Computed values

crystal; symmetry; theory; volume [Å³/atom]; lab value
tetragonal CaLuS2; P4/mmm; WC; 20.2; -
cubic Mg2Y; Fd-3m; rev-vdW-DF2+U; 25.5; Mg2Y (P63/mmc): volume 25.65 Å³/atom (diffraction)